Calculated properties

Formula & Space group & System & Theory & Remark & Result & experimental value \\
\hline
B2 YZn & Pm-3m & - & r2SCAN & - & elastic constant C44 50.37 GPa; Poisson's ratio (Hill average) 0.253; longitudinal speed of sound in a polycrystal 4.561 km/s; transverse speed of sound in a polycrystal 2.622 km/s; elastic Debye temperature 306.7 K & C44 = 47.3 GPa (single crystal, single-crystal measurement), Debye temperature = 306.8 K (single crystal, from elastic constants, single-crystal elastic constants) \\
CoPtNi$_2$ & P2/m & - & SevenNet-0 (machine-learned potential) & - & volume 12 Å³ per atom & - \\
HfWO$_5$ & Pmn2$_1$ & - & MACE-MPA-0 (machine-learned potential) & - & volume 15 Å³ per atom & - \\
FePt$_2$Ni & P4/mmm & - & PBE & - & lattice constant a 2.717 Å; lattice constant c 7.418 Å; density 15.30 g/cm³; mean distance to the nearest neighbour 2.669 Å & a = 3.871, c = 3.635 Å (ferronickelplatinum), density = 15.39 g/cm³ (ferronickelplatinum) \\
Ru$_2$NiGe$_2$Si & P3m1 & under 3 GPa pressure & optB88-vdW & - & density of states within about 0.2 eV of the Fermi level 0.954 states/eV per atom & - \\
BiAlAg6 & Pmm2 & +0.75% uniaxial strain along [010] & PBE & - & lattice constant a 4.702 Å; lattice constant b 6.577 Å; lattice constant c 4.994 Å; density 9.496 g/cm³; mean distance to the nearest neighbour 2.880 Å; shortest distance from Al to its first shell of neighbours 2.864 Å & - \\
Hf$_2$Te$_3$S$_3$ & - & ultrathin sheet & PBE & - & calculated band gap 0.0 eV & - \\
CoPtNi$_2$Al$_4$ & I4/mmm & biaxially strained by -0.5% in the (001) plane & PBE & - & density of states within about 0.2 eV of the Fermi level 0.508 states/eV per atom; spin polarisation near the Fermi level -22.73 %; largest spin moment on one atom 0.843 μB; energy relative to the unstrained cell 0.389 meV/atom; mean in-plane stress, positive in tension -0.791 GPa & - \\
Na2Mn3InO8 & R-3m & - & r2SCAN & - & calculated gap between filled and empty bands at the mesh's k-points, which can be wider than the band gap (0 if under 0.1 eV) 0.00 eV & - \\
TiSiC$_2$ & R3m & - & PBE & - & energy of formation -0.1 eV per atom & - \\
Al$_8$Se$_5$S$_3$ & P3m1 & using the Ga$_8$Se$_5$S$_3$ cell parameters & r2SCAN+D3(BJ) & - & mean distance to the nearest neighbour 2.394 Å; mean distance from the Al site to its 4 nearest neighbours 2.437 Å & - \\
TaMoCN & P-6 & - & PET-OMat-S (machine-learned potential) & - & volume 11 Å³ per atom & - \\
ZrMoSi$_4$ & F222 & - & MACE-MPA-0 (machine-learned potential) & - & shear modulus (Hill average) 103.5 GPa; Young's modulus (Hill average) 260.4 GPa & - \\
InGa2AlSe6 & R3 & +1.6% biaxial strain in the (0001) plane, other dimensions held & PBE & doubtful & density of states within about 0.2 eV of the Fermi level 0.017 states/eV per atom & - \\
Hf3Ti5Si8 & Pm & - & SCAN & doubtful: it includes the strain energy of another functional's geometry & energy of formation -0.8 eV per atom & - \\
ScTa & P-3m1 & - & PET-OMat-S (machine-learned potential) & - & volume 21 Å³ per atom & - \\